Computed values

formula	symmetry	system	functional	remark	result	experiment
rock salt BaTe	-	-	DFT (r2SCAN)	-	density ρ 4.99 g/cm³; E_hull (compound itself excluded from the hull) -312 meV atom⁻¹; crystal binding energy relative to isolated atoms 4.27 eV/atom	density 5.13 g/cm³ (298 K), cohesive energy 707 kJ/mol (heats of formation)
hexagonal Hf3 Se4	P63/m	-	DFT (r2SCAN)	-	density ρ 8.30 g/cm³; E_hull (compound itself excluded from the hull) 43 meV atom⁻¹; crystal binding energy relative to isolated atoms 5.55 eV/atom; Fermi-level density of states 0.20 per eV per atom	-
Mn5Ga2Si	I4/mmm	(112) surface	DFT (r2SCAN)	-	surface energy per unit area 1.58 J/m2	-
tetragonal Ni2 S2 Tl1	I4/mmm	treated as non-magnetic	DFT (r2SCAN)	-	density ρ 7.04 g/cm³; crystal binding energy relative to isolated atoms 3.85 eV/atom; Fermi-level density of states 0.874 per eV per atom	-
chalcopyrite ZnGeN2	-	-	DFT (r2SCAN)	-	E_form -0.32 eV/atom	-
orthorhombic Ba2 Mn1 O4	Pnma	-	DFT (r2SCAN)	-	compression modulus 72 GPa	-
Cu2As2O7	C2/c	-	DFT (r2SCAN)	-	atomic volume 12.6 Å^3/atom	volume 12.40 Å³/atom (293 K, diffraction)
half-Heusler ScNiBi	-	-	DFT (r2SCAN)	-	compression modulus 99 GPa	-
cubic Ca1 O12 Pt4 Zn3	Im-3	(211) surface plane	DFT (r2SCAN)	may be polar	surface energy per unit area 1.51 J/m2	-
orthorhombic Li1 Ni1 O4 Sb1	Imma	-	r²SCAN+rVV10	-	computed energy band gap 1.64 eV	-
tetragonal Cu2 Sn1 Th2	P4/mbm	-	r²SCAN+rVV10	-	density ρ 10.51 g/cm³; E_hull (compound itself excluded from the hull) 13 meV atom⁻¹; crystal binding energy relative to isolated atoms 5.27 eV/atom; Fermi-level density of states 0.76 per eV per atom	-
orthorhombic Bi1 I1 Se1	Pnma	-	r²SCAN+rVV10	-	compression modulus 21 GPa	-